First-principles data

We ran PBEsol on intermetallic PdNi5Al6 [C2/m, #12] (+1.5% biaxial strain in the (010) plane, other dimensions held) and found that its DOS within ~0.4 eV of EF is 0.419 states/eV per atom, its energy difference ΔE with respect to the unstrained lattice is 5.787 meV/atom and its average in-plane stress (tensile positive) is 5.092 GPa.
We ran PBEsol on ordered Mg0.625Cd0.375S [P-4, #81] and found that its direction-averaged hole mass mh (harmonic mean) is 0.553 m0.
We ran rev-vdW-DF2 on GeSc2Te4 [R-3m, #166] and found that its calculated minimum vertical band gap is 1.039 eV.
We ran PET-MAD-S 1.6 (machine-learned potential) on SbGa2AlN4 [P-42m] and found that its formation energy from the elements is -0.3 eV/atom.
We ran PBEsol on ordered CdSe0.5S0.5 [P-4m2, #115] and found that its calculated minimum vertical band gap is 0.653 eV.
When BN [Fm-3m] is calculated with r2SCAN+rVV10, the Voigt–Reuss–Hill shear modulus is 332.2 GPa, the E_VRH is 780.5 GPa, the total-energy difference E − E_P-6m2 is 1885 meV/atom and the Voigt-Reuss-Hill Poisson ratio ν_VRH is 0.175. When BN (cubic, F-43m) is measured, the shear modulus is 405 GPa (polycrystal, 298 K) and the Poisson's ratio is 0.12. When BN (α, P63/mmc) is measured, the Young's modulus is 84.83 GPa (ceramic, 298 K, hot-pressed, parallel to pressing direction).
When intermetallic Pt2Ga3 [P-3m1, #164] is calculated with WC, the DOS within ~0.2 eV of EF is 0.230 states/eV per atom.
When Al3SbAs2 [P3m1, #156] (-3% biaxial strain in the (0001) plane) is calculated with PBE, the frequency of the lowest Γ-point optical mode (negative values denote imaginary frequencies) is 50.87 cm^-1.
When CoPtPdNi [Pm] (+0.5% biaxial strain in the (001) plane) is calculated with EAM (force field), the energy difference ΔE with respect to the unstrained lattice is 0.258 meV/atom and the average in-plane stress (tensile positive) is 0.647 GPa.
When SiGe [Pm] is calculated with SevenNet-l3i5 (machine-learned potential), the mean atomic volume is 22 Å³/atom.
When LiCuO [Cmme] is calculated with HSE06, the calculated VBM–CBM gap is 2.3 eV.
We ran MACE-MPA-0 (machine-learned potential) on the chromium carbide CrC [P-6m2, #187] (on the lattice of WC) and found that its Voigt–Reuss–Hill shear modulus is 61.33 GPa, its E_VRH is 154.8 GPa, its elastic stiffness coefficient c11 is 224.7 GPa, its elastic stiffness coefficient c12 is 42.27 GPa, its elastic stiffness coefficient c13 is 34.52 GPa and its elastic stiffness coefficient c33 is 309.7 GPa.
When the titanium nitride TiN (on the lattice of HfN) is calculated with PET-OMAD-S (machine-learned potential), the bulk modulus B0 is 120 GPa. When unstrained TiN (cubic, Fm-3m) is measured, the bulk modulus is 325 GPa.
When ordered Hf0.25Zr0.75S2 [Amm2, #38] is calculated with SevenNet-0 (machine-learned potential), the mean atomic volume is 21 Å³/atom.
We ran PBE+D3(BJ) on 1T-SnSe2 and found that its mean atomic volume is 26 Å³/atom. Experimentally, it has a volume of 25.74 Å³/atom (diffraction).
We ran PBEsol on NbMoAs2 [P-6m2] (+1.2% shear strain between [1-100] and [11-20]) and found that its ⟨dNN⟩ is 2.589 angstrom, its minimum distance from As to its nearest neighbors is 2.561 angstrom and its longest center-to-vertex distance in the As coordination polyhedron is 2.688 angstrom.